Calculated properties

[PBEsol] wurtzite HgTe [P63mc], +1.5% biaxial strain in the (11-20) plane (remark: without LO-TO splitting): highest phonon wavenumber at q = 0 (without LO–TO splitting) = 130 cm^-1 [expt.: HgTe (zinc blende, F-43m): highest zone-centre phonon 116 cm⁻¹ (film, 1.5 K, resonant Raman scattering)]
[LDA] trigonal AuAgB2C2 [No. 164], -3% biaxial strain parallel to (0001): D(E) averaged from about 0.2 eV below to about 0.2 eV above EF = 0.250 states/eV per atom
[PBE] palmierite-type Sr3P2O8: atomic volume = 13 Å3/atom [expt.: volume 12.69 Å³/atom (diffraction)]
[PBEsol] AgCu3O2 [R-3m]: bulk modulus = 89 GPa
[PBEsol] SnSi3 [Pmma]: D(E) averaged from about 0.2 eV below to about 0.2 eV above EF = 0.152 states/eV per atom
[PET-OMat-S (machine-learned potential)] tetragonal PtMn3N [No. 115], -2.4% biaxial strain parallel to (001) (remark: doubtful): strain energy = 9.673 meV atom⁻¹, mean biaxial stress (tension positive) = -5.055 GPa
[PBE] DyFe4Sb12 [Im-3]: atomic volume = 23 Å3/atom
[PBE] tetragonal PtCs3O2 [No. 136]: calculated density = 5.725 g/cm³, average nearest-neighbor distance = 2.491 Å, lattice parameter a = 6.754 Å, cell parameter along the c axis = 7.959 Å, average first-shell bond length around the Cs site = 3.077 Å
[PBEsol] monoclinic Ta3LaO9 [No. 12], +1% uniaxial deformation along [010] (remark: doubtful): hole effective mass mh* harmonically averaged over directions = 1.625 m_0
[AM05] Zr3N2O3 [Cmc21], -2.25% biaxial strain in the (001) plane, other dimensions held: electron effective mass m* = 1.03 m_0
[PBEsol] trigonal ordered MoSe0.25Te1.75 [No. 156] (remark: doubtful: it includes the strain energy of another functional's geometry): E_form = -0.3 eV/atom
[PBE+D3(BJ)] trigonal InGa2B3N6 [No. 156]: D(E) averaged from about 0.4 eV below to about 0.4 eV above EF = 0.218 states/eV per atom
[SCAN] WSSe, 2D sheet, +1% in-plane biaxial strain: calculated smallest direct gap = 1.698 eV
[PET-OMat-S (machine-learned potential)] monoclinic ordered Sn0.25Si0.75O2 [No. 12], +1% uniaxial deformation along [010]: strain energy = 1.232 meV atom⁻¹, uniaxial stress (tension positive) = 4.409 GPa
[PBE] gamma-Fe (remark: not the ground state): D(E) averaged from about 0.2 eV below to about 0.2 eV above EF = 1.470 states/eV per atom, average band velocity magnitude at EF = 3.748 10⁵ m/s, electron spin polarization in an energy window around EF = 14.36 %, G_VRH = 142.3 GPa, Young's modulus (Voigt–Reuss–Hill average) = 349.7 GPa, elastic modulus C11 = 340.0 GPa [expt.: Young's modulus 120 GPa (austenite (fcc), 1185 K, dynamic technique), C11 154 GPa (fcc, 1428 K); Fe (Im-3m): shear modulus 80 GPa (average value for common material)]
[PBE] orthorhombic CuAl [No. 59]: atomic volume = 14 Å3/atom [expt.: CuAl (C2/m): volume 14.03 Å³/atom (diffraction)]